Computed values

| Compound | Space group | System | lab value | Theory | Remark | Result |
|---|---|---|---|---|---|---|
| Hf$_2$ZrSnS$_8$ | P1 | 1.5 GPa | - | rev-vdW-DF2 | doubtful | electron effective mass 0.49 m0 |
| rock-salt BaS | Fm-3m | +0.8% biaxial strain in the (111) plane | - | DFT (LDA) | - | strain energy 0.743 meV/atom; average of the two in-plane principal stresses (tension taken as positive) 0.592 GPa |
| CoFe7 | Fm-3m | - | - | DFT (PBEsol) | doubtful | average volume per atom 10 Å3/atom |
| antifluorite potassium oxide | Fm$\bar{3}$m | - | volume 22.22 Å³/atom (diffraction) | r2SCAN+D4 | - | average volume per atom 21 Å3/atom |
| TiSnPt2S8 | P2/m | - | - | revTPSS | doubtful: it includes the strain energy of another functional's geometry | E$_{form}$ -0.6 eV/atom |
| Cu2PbTe3 | Imm2 | - | - | hybrid DFT (HSE06) | - | E$_{form}$ -0.2 eV/atom |
| Ti$_2$V$_3$Fe | R$\bar{3}$m | - | - | HSEsol | - | average volume per atom 13 Å3/atom |
| MnCoGe | Pnma | - | - | DFT (r2SCAN) | - | E$_{form}$ -0.3 eV/atom |
| Pt5Zn3 | R-3m | - | - | DFT (r2SCAN) | - | density ρ 16.59 g/cm3; mean nearest-neighbor separation 2.733 angstrom; length of lattice vector a 5.523 angstrom; c lattice constant 13.32 angstrom; mean distance between the zinc site and the 12 closest atoms 2.747 angstrom |
| TaNb$_2$Mo$_4$ | R3m | - | - | DFT (r2SCAN) | - | density of states within about 0.2 eV of the Fermi energy 0.928 states/eV per atom |
| BaZn$_2$Bi$_2$ | I4/mmm | uniaxially strained by +0.5% along [110] | - | MACE-MPA-0 (machine-learned potential) | - | average volume per atom 29 Å3/atom |
| Li7Ag2 | P-31m | - | - | DFT (r2SCAN) | - | density of states within about 0.2 eV of the Fermi energy 0.341 states/eV per atom |